formula	space group	system	theory	result	lab value
MoW2O6	P42/mnm, #136	transition: Curie	PBE+U linear response, mean field	MFA Curie temperature from linear-response J_ij 529 K	-
Al2BeO4	Fd-3m, #227	-	r²SCAN	computed direct band gap 7.64 eV	Al2BeO4 (chrysoberyl, Pnma): band gap = 9.0 eV (single crystal)
Bi2RbF7	P-1, #2	-	GGA-PBE	formation energy -2.46 eV atom⁻¹	-
double perovskite ScMn2SbO6	-	-	r2SCAN+rVV10	crystal density 5.57 g cm⁻³; formation energy ΔE_cp relative to the most competing phases 58 meV per atom; cohesion energy 5.46 eV atom⁻¹	-
PaCCl	P213, #198	-	r2SCAN+rVV10	magnetic moment per atom 0.00 μB/atom	-
CsAlI4	I-42m	-	r2SCAN+rVV10	mean atomic volume 50.0 Å³ per atom	-
Zn2Be3Ni7	P4/mmm, #123	-	r²SCAN	mean atomic volume 9.9 Å³ per atom	-
AgI	P3m1	-	r2SCAN+D4	mean atomic volume 29.5 Å³ per atom	AgI (P6mm): volume = 34.45 Å³/atom (diffraction)
V3Sc2F15	Pmm2, #25	-	r2SCAN+U	computed direct band gap 1.77 eV	-
HgAgRbO2	C2/c, #15	nonmagnetic calculation	r2SCAN+rVV10	crystal density 6.93 g cm⁻³; cohesion energy 2.85 eV atom⁻¹	-
NbTlF3	Pm-3m, #221	-	r²SCAN	magnetic moment per atom 0.00 μB/atom	-
HgO	Pbcm, #57	-	r2SCAN+rVV10	mean atomic volume 16.9 Å³ per atom	HgO (Imm2): volume = 16.13 Å³/atom (diffraction)
rock-salt NaBr	Fm-3m, #225	-	GGA-PBE	mean atomic volume 27.5 Å³ per atom	volume = 26.65 Å³/atom (305 K, diffraction)
Ru5Pa2B4	Fmmm, #69	-	r²SCAN	formation energy -0.55 eV atom⁻¹	-
VCuF7	P-1, #2	-	r2SCAN+U	crystal density 3.47 g cm⁻³; formation energy ΔE_cp relative to the most competing phases 12 meV per atom	-
Cu2BaO2	I41/amd, #141	-	r²SCAN	magnetic moment per atom 0.00 μB/atom	-
Pd4Os3Re5	P3m1, #156	-	r²SCAN	formation energy -0.02 eV atom⁻¹	-
CuLaSe2	P21/c, #14	-	HSEsol	mean atomic volume 22.6 Å³ per atom	volume = 23.06 Å³/atom (diffraction)
BiSrAgTe3	Cmcm, #63	-	HSE	computed E_g 1.58 eV	-
Ti2ZrN3I3	Pmmn, #59	-	r2SCAN+rVV10	mean atomic volume 22.1 Å³ per atom	-
PbRh2Li4As	I-42d, #122	-	GGA-PBE	crystal density 7.21 g cm⁻³; formation energy ΔE_cp relative to the most competing phases 35 meV per atom; cohesion energy 3.41 eV atom⁻¹; DOS at the Fermi level 0.44 per eV per atom	-
Pt2MgLi3Sb2	I-42d, #122	-	r²SCAN	formation energy -0.72 eV atom⁻¹	-
CrNi2KO6	P-31m, #162	-	r2SCAN+rVV10	formation energy -1.57 eV atom⁻¹	-
Rh2NaH7	I4/mmm, #139	-	r²SCAN	magnetic moment per atom 0.00 μB/atom	-